Calculated properties

Li<sub>12</sub>Mn<sub>4</sub>SO<sub>11</sub> in Amm2, #38 by PET-OMat-S (machine-learned potential) (remark: not the ground state) => mean atomic volume 11.1 Å^3/atom
CsW<sub>3</sub>O<sub>9</sub> in P6/mmm, #191 by PET-OMat-S (machine-learned potential) => mean atomic volume 14.7 Å^3/atom
Mo<sub>2</sub>Co in Fm-3m, #225 by LAK => mean atomic volume 16.1 Å^3/atom
beta-Ag<sub>3</sub>VO<sub>4</sub> by r2SCAN+SOC => mean atomic volume 15.2 Å^3/atom; vs measured: Ag3VO4 (C2/c): volume 14.55 Å³/atom (153 K, diffraction)
MgZn<sub>2</sub>O<sub>3</sub> in Cm, #8, Cm configuration, 44% heteroatomic pairs by rigid-ion Morse (force field) => mean atomic volume 11.8 Å^3/atom
rock-salt GaP in Fm-3m by optB88-vdW => mean atomic volume 17.6 Å^3/atom; vs measured: GaP (F-43m): volume 20.24 Å³/atom (diffraction)
B2 ZrIr by PBEsol => mean atomic volume 17.4 Å^3/atom; vs measured: volume 18.26 Å³/atom (diffraction)
NiO in Fm-3m, #225 by LDA (remark: not the ground state; doubtful) => mean atomic volume 8.3 Å^3/atom; vs measured: volume 9.12 Å³/atom (diffraction)
K<sub>2</sub>Hg<sub>3</sub>Pb<sub>2</sub>S<sub>8</sub> in C2, #5 by PET-OMat-S (machine-learned potential) => mean atomic volume 31.0 Å^3/atom
CuCoAl2 in Fm-3m by PBE => mean atomic volume 12.4 Å^3/atom
SnBi<sub>2</sub>Te<sub>4</sub> in Fmmm, #69 by GFN1-xTB (tight binding) => mean atomic volume 30.4 Å^3/atom
rock-salt MgSe by r2SCAN => mean atomic volume 20.5 Å^3/atom
α-W, under biaxial strain of +1% in the (001) plane by GFN1-xTB (tight binding) => mean atomic volume 17.2 Å^3/atom; vs measured: unstrained W (Im-3m): volume 15.85 Å³/atom (diffraction)
InBiO<sub>2</sub> in P4mm, #99 by PBEsol => mean atomic volume 17.9 Å^3/atom
AgSrN in P4<sub>2</sub>/mmc, #131 by PBE => mean atomic volume 20.2 Å^3/atom
GaScO3 in R3m by SevenNet-0 (machine-learned potential) => mean atomic volume 11.9 Å^3/atom
Ag<sub>3</sub>CuI<sub>4</sub> in P-43m, #215, under biaxial strain of +0.8% in the (110) plane by MACE-MPA-0 (machine-learned potential) => mean atomic volume 34.5 Å^3/atom
MgMnO<sub>2</sub> in P4/mmm, #123 by PBEsol (remark: not the ground state) => mean atomic volume 10.2 Å^3/atom
Ti<sub>3</sub>SiO<sub>8</sub> in R-3, #148 by PBEsol => mean atomic volume 8.9 Å^3/atom
1T-NbSe<sub>2</sub>, under biaxial strain of -3% in the (0001) plane by rev-vdW-DF2 => mean atomic volume 21.1 Å^3/atom; vs measured: unstrained NbSe2 (P-6m2): volume 21.56 Å³/atom (diffraction)
WMoO<sub>6</sub> in Fm-3m, #225 by PBEsol => mean atomic volume 13.6 Å^3/atom
cristobalite-type BAsO4 in I-4 by PBE+D3(BJ) => mean atomic volume 11.5 Å^3/atom; vs measured: volume 11.26 Å³/atom (diffraction)
CoNiO<sub>2</sub> in R-3m, #166 by PBE => mean atomic volume 9.3 Å^3/atom
InAlPAs in Pmm2 by r2SCAN => mean atomic volume 24.2 Å^3/atom